DFT-HSE06 run on Hf2W3VC6 in P3m1 finished: calculated energy band gap = 0.00 eV
rVV10 run on HfZrS4 (hafnium zirconium sulfide) in C2/c finished: lowest Γ-point phonon frequency excluding acoustic modes (imaginary reported as negative) = 53.24 cm⁻¹
DFT-r2SCAN run on InGa3As4 (indium gallium arsenide) in Amm2 finished: cell volume per atom = 24.2 Å³ per atom
DFT (LDA) run on Zr3TaC in Pm-3m, on the lattice of Ti3TaC finished: DOS near E_F (about ±0.2 eV) = 0.696 states/eV per atom
DFT-HSE06 run on Eu1 I1 O4 P2 in P4/mmm finished: DOS near E_F (about ±0.2 eV) = 0.224 states/eV per atom, spin polarisation near the Fermi level = 36.54 %, maximum spin magnetic moment on a single atom = 5.984 μ_B
LDA+SOC run on beta-Sn, -0.5% uniaxial strain along [001] finished: cell volume per atom = 26.1 Å³ per atom [lab value: unstrained Sn (I41/amd): volume 27.05 Å³/atom (diffraction)]
SevenNet-0 (machine-learned potential) run on Sc3N2 in R-3m finished: C11 = 253.8 GPa, C12 = 130.7 GPa, C13 = 66.21 GPa, C33 = 106.0 GPa, C44 = -66.31 GPa
PET-OMat-S (machine-learned potential) run on Cd5 S2 Se2 Te1 in I-4m2 finished: C44 = 21.85 GPa, ν (Hill average) = 0.344, longitudinal wave velocity of the polycrystalline aggregate = 3.591 km/s, S-wave velocity of the polycrystalline material = 1.751 km/s, elastic Debye temperature θ_D = 189.5 K
OFR2 run on Ge2 S6 Sn1 in C2/c, on the lattice of SnGe2Se6 finished: calculated lowest direct band-gap energy E_dir = 1.702 eV
DFT-r2SCAN run on Cd2HgSeTe2 in Cm, +1.12% shear strain between [001] and [010] finished: calculated energy band gap = 0.45 eV
DFT-HSE06 run on SrMg2Bi2 intermetallic in I4/mmm, -2% biaxial strain in the (001) plane finished: lowest Γ-point phonon frequency excluding acoustic modes (imaginary reported as negative) = 59.22 cm⁻¹
DFT (LDA) run on NbRh3 in Pm-3m, -3% biaxial strain in the (111) plane finished: DOS near E_F (about ±0.2 eV) = 0.522 states/eV per atom, average electron speed at the Fermi level = 5.627 10⁵ m/s, E_strained − E_unstrained = 57.35 meV per atom, ⟨σ_∥⟩ (tension positive) = -23.27 GPa
DFT-PBEsol run on GaAl2Sb3 (gallium aluminum antimonide) in P3m1 finished: cell length a = 4.350 Å, unit-cell edge length c = 10.66 Å, calculated density = 4.650 g/cm^3, ⟨d_NN⟩ = 2.660 Å
vdW-DF-cx run on Cd1 Hg1 Se2 Te2 Zn2 in P2 finished: highest Gamma-point phonon wavenumber of the calculated cell = 210.9 cm⁻¹
DFT-HSE06 run on Mg3Ca intermetallic in Fm-3m (remark: doubtful: it includes the strain energy of another functional's geometry) finished: ΔH_f = -0.05 eV atom⁻¹
DFT-PBEsol run on CoCu2In2 intermetallic in P3m1, at 8 GPa finished: lowest Γ-point phonon frequency excluding acoustic modes (imaginary reported as negative) = 109.3 cm⁻¹
PET-OMat-S (machine-learned potential) run on InGa2As3 (indium gallium arsenide) in Imm2 finished: cell volume per atom = 25.7 Å³ per atom
DFT-HSE06 run on Ti3Pt3Ge2C in I-4m2 finished: calculated energy band gap = 1.36 eV
mTASK run on Bi1 S1 Sb3 Se1 Te4 in Cm finished: electron effective mass m* = 0.19 m₀
RS-DDH run on Cl1 Li2 Rb1 Se1 in I4mm, on the lattice of CsLi2SeCl finished: calculated lowest direct band-gap energy E_dir = 4.911 eV
PET-OMAD-S+D3(BJ) (machine-learned potential) run on As4 Rh4 S3 Se1 in R3 finished: compression modulus = 157 GPa
PET-OMAD-S (machine-learned potential) run on LaAgPt2In2 in Cccm (remark: without LO-TO splitting) finished: highest optical phonon frequency at Γ = 225 cm⁻¹
DFT-r2SCAN run on Na2 S2 Sc1 Se2 Y1 in P2/m finished: calculated density = 3.644 g/cm^3, ⟨d_NN⟩ = 2.742 Å, cell length a = 6.850 Å, lattice parameter b = 3.954 Å, unit-cell edge length c = 7.157 Å, cell angle beta (conventional cell) = 109.1 °
DFT-PBEsol run on MgK2ZnF6 (magnesium potassium zinc fluoride) in Fm-3m (remark: doubtful) finished: hole conductivity effective mass (directional harmonic mean) = 4.590 m₀
DFT-r2SCAN run on MnFeCoSn intermetallic in Pmmm, on the lattice of MnCoRuSn finished: DOS near E_F (about ±0.2 eV) = 0.762 states/eV per atom, average electron speed at the Fermi level = 2.973 10⁵ m/s, spin polarisation near the Fermi level = -49.10 %, maximum spin magnetic moment on a single atom = 3.661 μ_B
PET-OMat-S (machine-learned potential) run on Ta2WRh intermetallic in Fm-3m finished: Voigt–Reuss–Hill shear modulus = 85.53 GPa, Hill-averaged Young's modulus = 228.8 GPa, C11 = 338.2 GPa, C12 = 182.4 GPa, C44 = 91.05 GPa, ν (Hill average) = 0.337
r2SCAN+D3(BJ)-ATM run on Cu2 Ge1 S2 Se1 in Imm2, +1% biaxial strain in the (001) plane finished: DOS near E_F (about ±0.2 eV) = 0.042 states/eV per atom, E_strained − E_unstrained = 1.130 meV per atom, ⟨σ_∥⟩ (tension positive) = 0.940 GPa
MGGAC run on BaTl2As2 (barium thallium arsenide) in R-3m finished: DOS near E_F (about ±0.2 eV) = 0.014 states/eV per atom
DFT-r2SCAN run on Mn2FeAl3 in P4/mmm (remark: doubtful) finished: cell volume per atom = 13.0 Å³ per atom
DFT-r2SCAN run on Ag1 Cu1 N2 O2 Si2 in Pm finished: avg. NN distance at the Si site (4 neighbors) = 1.677 Å
PET-OMat-S (machine-learned potential) run on LaZnP in Cmcm finished: highest Gamma-point phonon wavenumber of the calculated cell = 328.6 cm⁻¹
HSE06+D3 run on F2 Xe1 in I4/mmm, at 2 GPa finished: calculated lowest direct band-gap energy E_dir = 4.396 eV